First-principles data

Experiment gives CrN (Fm-3m) a volume of 8.92 Å³/atom (diffraction). DFT-r2SCAN gives rock-salt CrN (Fm3̄m) a cell volume per atom of 9 Å³ per atom.

DFT-r2SCAN gives LiHoSe₂ (R3̄m) a cell volume per atom of 23 Å³ per atom.

As measured, TmCd2 (P-3m1) has a volume of 23.46 Å³/atom (diffraction). DFT-r2SCAN gives TmCd₂ (P6/mmm) a cell volume per atom of 23 Å³ per atom.

DFT-r2SCAN gives Mn₃CrO₈ (P1) a cell volume per atom of 10 Å³ per atom.

DFT-r2SCAN gives Ta₂B₉ (P31m) a cell volume per atom of 8 Å³ per atom.

r²SCAN+rVV10 gives RbNaSn₂O₃ (R32) a cell volume per atom of 20 Å³ per atom.

r²SCAN+rVV10 predicts that LiAlS₂ (I4̄2d) has a cell volume per atom of 20 Å³ per atom.

As measured, LaRu3Si2 (P63/m) has a volume of 16.55 Å³/atom (diffraction). DFT-r2SCAN predicts that LaRu₃Si₂ (P6/mmm) has a cell volume per atom of 17 Å³ per atom.

DFT-PBE predicts that VOs (Pm3̄m) (spin-unpolarized) has a cell volume per atom of 14 Å³ per atom.

PBE+U predicts that Na₃Ni₄O₈ (P1) has a cell volume per atom of 11 Å³ per atom.

DFT-r2SCAN predicts that Li₂YbSn (Fm3̄m) has a cell volume per atom of 20 Å³ per atom.

DFT-PBE gives LiPt3O4 (Pm-3n) a cell volume per atom of 12 Å³ per atom.

DFT-r2SCAN gives RbMnFeS3 (C2221) a cell volume per atom of 23 Å³ per atom.

PBE0 predicts that K3Mg2F7 (I4/mmm) has a cell volume per atom of 14 Å³ per atom.

DFT-r2SCAN gives BaZn₂BiP (Pnma) a cell volume per atom of 25 Å³ per atom.

DFT-r2SCAN gives TiRuAs (Pnma) a cell volume per atom of 15 Å³ per atom.

r²SCAN+U gives Mn₂TiO₅ (Cmc2₁) a cell volume per atom of 11 Å³ per atom.

DFT-r2SCAN gives LiCrSe₂ (P3̄m1) a cell volume per atom of 18 Å³ per atom.

DFT-r2SCAN predicts that LiAg2F6 (Pc) has a cell volume per atom of 13 Å³ per atom.

r²SCAN+rVV10 gives HgCdAsI (Pmma) a cell volume per atom of 33 Å³ per atom.

r²SCAN+D4 predicts that PtOF₂ (Cmc2₁) has a cell volume per atom of 12 Å³ per atom.

In the lab, SbO(PO4) (C2/c) shows a volume of 12.35 Å³/atom (diffraction). DFT-PBE predicts that SbO(PO₄) (C2/c) has a cell volume per atom of 13 Å³ per atom.

r²SCAN+rVV10 predicts that BaNiC₂ (Cmcm) has a cell volume per atom of 16 Å³ per atom.

DFT-r2SCAN predicts that BaRu₂O₆ (Amm2) has a cell volume per atom of 14 Å³ per atom.